Computed values

crystal; space group; case; experiment; method; remark; result
SnPt2S2Te3Se; -; 2D slab, +1.2% uniaxial strain along a shortest lattice vector; -; vdW-DF-cx; doubtful; valence band maximum below the vacuum level 5.44 eV
C15 CaAl2; Fd-3m; -; volume = 21.49 Å³/atom (diffraction); r2SCAN meta-GGA; -; volume per atom 21.2 Å^3/atom
lonsdaleite (C); P6_3/mmc; +2% biaxial strain in the (0001) plane, other dimensions held; C (diamond, Fd-3m): hole mass = 1.1 m_e (single crystal, 1e+16 carriers per cm³, 300 K, type IIb, p-type, optical); rSCAN; -; "hole eff. mass (directional harmonic avg.) 0.416 m_0; ΔE vs. the undeformed cell 15.86 meV/atom; average in-plane normal stress (+ tensile, − compressive) 24.78 GPa"
pyrochlore Lu2Zr2O7; Fd-3m; -; -; HSE06 hybrid DFT; -; calculated VBM–CBM gap 3.87 eV
Ge5Sn; I-4m2; +1.5% uniaxial strain along [001]; -; CHGNet 0.3.0 (machine-learned potential); doubtful: it relaxed to a cell whose proportions differ from the given one's by over 8%; "ΔE vs. the undeformed cell 0.163 meV/atom; uniaxial stress σ (positive in tension) 0.102 GPa"
ordered Sn0.2Si0.8C; Cm; -0.5% uniaxial strain along [010]; -; GFN1-xTB (tight binding); -; m_e* 0.42 m_0
rutile GeO2; P42/mnm; +2.25% shear strain between [100] and [001]; -; DFT (PBE); -; "ΔE vs. the undeformed cell 2.001 meV/atom; shear stress 2.924 GPa"
MgZnO2; Cm; -1% biaxial strain in the (100) plane; MgZnO2 (alloy, P63mc): band gap = 4.5 eV (film); DFT (PBEsol); -; calculated VBM–CBM gap 1.95 eV
hcp Zn; P6_3/mmc; -2% uniaxial strain along [0001]; -; PBE+D3(BJ); doubtful; ΔE vs. the undeformed cell 2.397 meV/atom
Fe5B2Si; I4/mcm; -; saturation moment per atom = 1.169 μB (tetragonal Cr5B3-type, powder, 10 K, M(H) magnetisation); DFT (PBEsol); -; total magnetic moment per atom 0.97 Bohr magnetons per atom
ordered Hf0.5Zr0.5S2; -; 2D slab; -; DFT (PBEsol); -; valence band maximum below the vacuum level 6.34 eV
ordered In0.75Al0.25As; R3m; -1.5% biaxial strain in the (0001) plane; -; r2SCAN+D4; -; calculated lowest direct bandgap 0.340 eV
HgAl5; P2/m; -; -; MACE-MPA-0 (machine-learned potential); without LO-TO splitting; top zone-centre optical mode 238 cm⁻¹
ordered Sn0.5Si0.5O2; F-43m; on the lattice of TiSiO4; -; DFT (PBE); -; one-third of the trace of the high-frequency dielectric tensor 2.150
MgHg2S3; Pmn2_1; -; -; PET-OMAD-S (machine-learned potential); -; formation energy per atom -0.60 eV/atom
ordered Zr0.25Hf0.75O2; C222; -; -; DFT-LDA; -; m_e* 0.62 m_0
GaAlSb2; P-4m2; -2% biaxial strain in the (001) plane; -; DFT (PBE); -; lowest zone-center optical phonon frequency (negative if imaginary) 57.68 cm⁻¹
SrTiO3; Imma; -1.6% biaxial strain in the (001) plane; -; DFT (PBE); -; "largest Ti–ligand distance in the first coordination shell 1.971 Å; out-of-plane strain ε_⊥ for the (001) orientation 1.023 %"
VTi3Si3Ge; Pm; -; -; DFT (PBEsol); -; "calculated density 5.058 g/cm³; average nearest-neighbor distance ⟨d_NN⟩ 2.472 Å; a-axis length 4.944 Å; b 3.639 Å; unit cell dimension c 6.413 Å; conventional unit-cell parameter β 90.73 °"
Zr2TiSnS8; C2/c; -; -; PET-OMat-S+D3(BJ) (machine-learned potential); -; formation energy per atom -1.26 eV/atom
LaMn2Ge2; I4/mmm; +3.38% shear strain between [001] and [100]; -; PET-OMat-S (machine-learned potential); -; "ΔE vs. the undeformed cell 4.831 meV/atom; shear stress 2.488 GPa"
LiMg6GaO8; P4/mmm; +2% uniaxial strain along [110]; -; vdW-DF-cx; -; calculated VBM–CBM gap 2.31 eV
Pt2Al9; P2_1/c; +1.5% biaxial strain in the (001) plane; -; DFT (PBE); -; calculated VBM–CBM gap 0.00 eV
Ta3VSe8; P3m1; -; -; DFT (PBE); -; total magnetic moment per atom 0.08 Bohr magnetons per atom